MACE-MPA-0 (machine-learned potential) gives GeHfSe8Si2 in No. 35 a lowest zone-centre optic mode frequency (negative when imaginary) of -102.8 cm-1. DFT-HSE06 gives AsGa3NP in No. 44 a computed lowest direct bandgap of 0.643 eV. DFT-PBEsol gives AlB2Ga2N5 in No. 160 an incompressibility of 234 GPa. DFT-HSE06 predicts that CuAu-I Ga0.5Al0.5As (biaxial ε_∥ = -0.75%, (100) plane) has a computed lowest direct bandgap of 1.949 eV. N12 gives CuPt2Y in No. 123 (in the unit cell of YPt2Pd) (remark: without LO-TO splitting) an ω_max(Γ) of 201 cm-1. DFT-PBEsol gives LuRbSe2 in No. 166 (in the unit cell of RbLaSe2) a computed E_g of 2.18 eV. DFT-HSE06 gives Ca4N2ClI in R-3m a computed E_g of 3.38 eV. DFT-HSE06 predicts that GeMoSiZr in No. 25 has a computed E_g of 0.00 eV. DFT-PBEsol predicts that CaPdZn6 in No. 123 (remark: without LO-TO splitting) has an ω_max(Γ) of 221 cm-1. DFT-PBEsol predicts that Sr2Zn3 in No. 71 has a near-Fermi-level density of states (DOS, window half-width ≈ 0.2 eV) of 0.567 states/eV per atom, a shear modulus (VRH average) of 16.24 GPa, a Young's modulus (Voigt–Reuss–Hill average) of 41.63 GPa, a free-carrier plasma energy averaged over all directions of 3.846 eV, a (ρλ)_avg over directions of 19.12 10⁻¹⁶ Ω m² and a ν_H of 0.282. DFT-r2SCAN gives NiPt in No. 166 (biaxial ε_∥ = -0.5%, (11-20) plane) a near-Fermi-level density of states (DOS, window half-width ≈ 0.2 eV) of 0.625 states/eV per atom, an average Fermi velocity of 5.416 10⁵ m/s, a degree of spin polarisation around E_F of -43.78 %, a largest local spin magnetic moment μ_spin of 0.979 Bohr magnetons, an elastic strain energy of 0.849 meV atom⁻¹ and a mean in-plane stress σ_∥ (positive = tensile) of -2.026 GPa. In the lab, unstrained Ni0.5Pt0.5 (alloy, Fm-3m) shows an ordered moment of 0.28 μB (for Ni, magnetic diffuse neutron scattering). DFT-r2SCAN predicts that CrB-type niobium monoboride (biaxial ε_∥ = +1.6%, (001) plane) (remark: without LO-TO splitting) has an ω_max(Γ) of 631 cm-1. DFT-r2SCAN predicts that BaCa8P6 in No. 148 has a Debye temperature from elastic constants of 326.5 K. LAK predicts that fluorite-type CoSi2 in Fm-3m (-1% biaxial strain in the (001) plane) has a near-Fermi-level density of states (DOS, window half-width ≈ 0.2 eV) of 0.329 states/eV per atom, an average Fermi velocity of 7.680 10⁵ m/s, an elastic strain energy of 1.437 meV atom⁻¹ and a mean in-plane stress σ_∥ (positive = tensile) of -1.836 GPa. MACE-MPA-0 (machine-learned potential) predicts that ZrCu2 in Cmcm has a mean atomic volume of 15.8 Å^3/atom. DFT-PBEsol predicts that ordered In0.5Al0.25Ga0.25Se in No. 1 (biaxial ε_∥ = -0.8%, (001) plane) has a maximum first-shell bond length around gallium of 2.448 Å and an ε_⊥ (normal to the (001) plane) of 0.711 %. HLE17 gives Pb7Si4Sn in No. 1 a near-Fermi-level density of states (DOS, window half-width ≈ 0.4 eV) of 0.390 states/eV per atom. DD-RSH-CAM gives CaF6LaNa in No. 143 a computed lowest direct bandgap of 13.53 eV. DFT-r2SCAN predicts that WB in Cmcm (on the lattice of CrB) has an average nearest-neighbor distance of 1.949 Å and a ⟨d_NN⟩ (W site, 7-fold coordination) of 2.181 Å. SCAN+rVV10 gives ScGaAl2N4 in P-42m (+1.5% biaxial strain in the (001) plane) a mean atomic volume of 11.7 Å^3/atom. DFT-PBEsol gives Ir3Si in No. 140 a near-Fermi-level density of states (DOS, window half-width ≈ 0.2 eV) of 0.556 states/eV per atom, a shear modulus (VRH average) of 126.9 GPa, a Young's modulus (Voigt–Reuss–Hill average) of 338.1 GPa, an elastic constant C11 of 511.1 GPa, an elastic constant C12 of 231.0 GPa and an elastic constant C13 of 244.9 GPa. DFT-PBEsol predicts that zirconium diselenide (ZrSe2) in No. 122 has a lowest zone-centre optic mode frequency (negative when imaginary) of 47.33 cm-1, a relative permittivity ε_r (electronic contribution, averaged over directions) of 7.028, a mean long-wavelength refractive index of 2.651 and a refractive index difference n_e − n_o of 0.124. DD-r²SCANH gives Ge3O2Se4 in No. 1 a computed E_g of 2.56 eV. DFT-HSE06 gives Gd3Na2RbS6 in No. 12 (remark: without LO-TO splitting) an ω_max(Γ) of 276 cm-1.